Simulation summary

Q: What does HSE06@PBE give for CsKSnCl6 (cesium potassium tin chloride) (F-43m) (-0.8% uniaxial deformation along [001])?
A: The calculated energy gap is 3.83 eV.

Q: What does PBE give for ordered Sn0.1Si0.4Ge0.5 (R3m) (-1% (11-20) biaxial strain)?
A: The V/N is 23.1 Å3/atom.

Q: What does rSCAN give for BaTiO3 (barium titanium oxide) (Amm2)?
A: The V/N is 13.1 Å3/atom.
When it is measured, the volume is 12.87 Å³/atom (diffraction).

Q: What does PET-OMAD-S (machine-learned potential) give for TiNbN2 (P-6m2) (remark: without LO-TO splitting)?
A: The ω_max(Γ) is 685 cm-1.

Q: What does r2SCAN+D3(BJ) give for Sr2ScTaO6 (C2/c) (+0.5% biaxial strain in the (001) plane)?
A: The V/N is 13.1 Å3/atom.

Task: estimate the PBE result for GaAlAsSb (P3m1).
Answer: V/N 26.8 Å3/atom

Task: estimate the PBE result for C11b WSi2 (-3.6% strain along the [001] axis, no transverse cell relaxation) (remark: without LO-TO splitting).
Answer: ω_max(Γ) 494 cm-1
When WSi2 (I4/mmm) is measured, the highest zone-centre phonon is 450 cm⁻¹ (film, Raman scattering).

Task: estimate the PET-OMAD-S (machine-learned potential) result for Ga3PAsSb (P3m1).
Answer: lowest q = 0 optical phonon frequency ν_opt (minus sign if imaginary) 46.57 cm-1

Q: What does GW (G0W0 from PBE) give for C3Si (P-4m2)?
A: The calculated direct band gap is 2.712 eV.

Q: What does PBE give for Gd2O2Te (I4/mmm)?
A: The lattice parameter a is 3.980 angstrom, the length of lattice vector c is 12.68 angstrom, the density ρ is 7.841 g/cm³ and the ⟨d_NN⟩ is 2.525 angstrom.
When it is measured, a = 3.96, c = 12.547 Å (powder X-ray diffraction).

Task: estimate the PBEsol result for CrTe2 (chromium telluride) (Pa-3) (ferromagnetic).
Answer: lattice parameter a 6.481 angstrom, density ρ 7.496 g/cm³ and ⟨d_NN⟩ 2.670 angstrom

Q: What does PBEsol+SOC give for a nanosheet of MoTe2 (molybdenum telluride)?
A: The calculated direct band gap is 1.053 eV.

Task: estimate the LDA result for a nanosheet of Hf2SSe2Te.
Answer: DOS near E_F (about ±0.2 eV) 0.169 states/eV per atom

Task: estimate the PBE+D3(BJ) result for WMoSeTe3 (Pm) (-1% biaxial strain in the (001) plane).
Answer: calculated energy gap 0.00 eV

Q: What does PBEsol give for LiBiO3 (lithium bismuth oxide) (R-3)?
A: The hole effective mass (harmonic mean over directions) is 2.827 m₀.

Q: What does PBE give for LiFeHfO4 (lithium iron hafnium oxide) (I-4m2)?
A: The density ρ is 6.262 g/cm³, the ⟨d_NN⟩ is 2.039 angstrom, the lattice parameter a is 3.990 angstrom, the length of lattice vector c is 10.17 angstrom and the avg. NN distance at the Hf site (6 neighbors) is 2.085 angstrom.

Task: estimate the PBE+D3(BJ) result for CdSbS2Br (C2/m) (remark: doubtful: it includes the strain energy of another functional's geometry).
Answer: E_form -0.65 eV atom⁻¹

Task: estimate the PBE result for Ga2Al2P3As (Cm) (+0.5% uniaxial deformation along [001]).
Answer: CBM effective mass 0.14 m₀

Task: estimate the revTPSS result for VTa5C6 (vanadium tantalum carbide) (P-3m1) (cell parameters taken from ZrTa5C6).
Answer: DOS near E_F (about ±0.4 eV) 0.385 states/eV per atom

Q: What does PBE give for a nanosheet of ordered InSe0.5S0.5?
A: The CBM effective mass is 0.21 m₀.

Task: estimate the PBE result for Sc2GaAlO6 (R3).
Answer: V/N 10.6 Å3/atom

Task: estimate the PET-OMat-S (machine-learned potential) result for Sm3InN (samarium indium nitride) (Pm-3m) (+0.75% uniaxial deformation along [001]).
Answer: V/N 24.4 Å3/atom
As measured, unstrained Sm3InN (Pm-3m) has a volume of 23.64 Å³/atom (diffraction).

Q: What does LDA give for PtAu intermetallic (P-6m2)?
A: The mean Fermi velocity ⟨v_F⟩ is 7.208 10⁵ m/s.

Task: estimate the PET-OMat-S (machine-learned potential) result for Ru2CoNiAl4 intermetallic (R-3m).
Answer: stiffness matrix element C44 100.8 GPa, Poisson's ratio (Voigt–Reuss–Hill average) 0.256, v_L (polycrystal) 6.850 km s⁻¹, shear sound speed (polycrystalline) 3.923 km s⁻¹ and θ_D from elastic constants 556.3 K

Task: estimate the RPBE result for Sn3C2Ge (I-4m2) (+0.75% uniaxial strain along [110]) (remark: doubtful).
Answer: DOS near E_F (about ±0.2 eV) 0.120 states/eV per atom

Task: estimate the PBEsol result for Al2BN3 (P6_3mc).
Answer: calculated energy gap 4.23 eV

Q: What does PBEsol give for NaBiS2 (sodium bismuth sulfide) (R-3m) (+0.8% (0001) biaxial strain)?
A: The E_strained − E_unstrained is 0.810 meV atom⁻¹ and the mean in-plane stress σ_∥ (positive = tensile) is 0.758 GPa.

Task: estimate the LDA result for beta-GaSe (P63/mmc) (+2% biaxial strain in the (0001) plane, other dimensions held).
Answer: calculated direct band gap 0.410 eV
Experiment gives unstrained GaSe (P63/mmc) a smallest direct gap of 1.97 eV (powder, diffuse reflectance).

Task: estimate the PBE+U result for NaMgNiF6 (P-31c).
Answer: V/N 11.7 Å3/atom

Q: What does PBEsol give for SnC2O6 (C2)?
A: The hole effective mass (harmonic mean over directions) is 2.034 m₀.

Task: estimate the PBE result for HfZr3Mo2N6 (P-3m1) (+0.5% biaxial strain in the (11-20) plane).
Answer: DOS near E_F (about ±0.4 eV) 0.415 states/eV per atom

Q: What does PBE give for ferroelectric NaNO2 (+1% uniaxial deformation along [010])?
A: The lattice parameter a is 3.625 angstrom, the unit cell dimension b is 5.530 angstrom, the length of lattice vector c is 5.601 angstrom, the density ρ is 2.041 g/cm³, the ⟨d_NN⟩ is 1.587 angstrom and the distance from nitrogen to the closest atom in its first coordination shell is 1.273 angstrom.
Measurements on NaNO2 (Imm2) find a = 3.642, b = 5.375, c = 5.653 Å (diffraction, on the paper's own axes). Measurements on unstrained NaNO2 (β, Imm2) find a density of 2.168 g/cm³ (298 K).